compound & symmetry & case & functional & remark & result & measured \\
\hline
Sn$_2$VHfS$_8$ & P3m1, No. 156 & AFM stacking of FM (10-10) layers & r2SCAN+D3(BJ) & doubtful: it includes the strain energy of another functional's geometry & relative energy vs. FM start 74.80 meV per V atom & - \\
PtIr$_7$ & Fmm2, No. 42 & under uniaxial strain of -3% in the [001] direction & GFN1-xTB (tight binding) & - & strain energy per atom 12.54 meV per atom; uniaxial stress (tension positive) -9.197 GPa & - \\
Cd$_3$MgO$_4$ & Pmmm, No. 47 & +3% biaxial strain parallel to (001), zero out-of-plane strain & HSE06 hybrid DFT & - & nearest-neighbor distance averaged over all atoms 2.302 angstrom; shortest Cd–neighbor distance in the first coordination shell 2.317 angstrom; distance from cadmium to the furthest atom in its first coordination sphere 2.453 angstrom & - \\
C7H4BrNS & #4 & - & HSE06+D3 & - & calculated minimum direct band gap 3.452 eV & - \\
ScCo2Sn & P4/mmm & P4/mmm order with 67% unlike pairs & HSE06 hybrid DFT & - & density of electronic states g(E) within roughly 0.4 eV on either side of the Fermi level 0.204 states/eV per atom; near-E$_F$ spin polarization 21.70 %; largest on-site spin moment 1.139 Bohr magnetons & ScCo2Sn (Fm-3m): ordered moment 0.55 μB (for Co, magnetization at 5 K) \\
NbTa$_3$O$_{10}$ & P1, No. 1 & under uniaxial strain of +3% in the [100] direction & G0W0+BSE & - & exciton binding energy (lowest direct state) 0.472 eV; lowest optically allowed excitonic transition energy 4.039 eV; real part of the complex refractive index at 589 nm with excitonic effects 2.463 & - \\
OsZnPb$_2$O$_6$ & I4/m, No. 87 & - & GGA-PBEsol & - & density of electronic states g(E) within roughly 0.2 eV on either side of the Fermi level 0.470 states/eV per atom; near-E$_F$ spin polarization 40.08 %; largest on-site spin moment 0.635 Bohr magnetons & - \\
Ir$_4$SiGe & Pmn2$_1$, No. 31 & - & GGA-PBEsol & - & average volume per atom 13.8 Å³/atom & - \\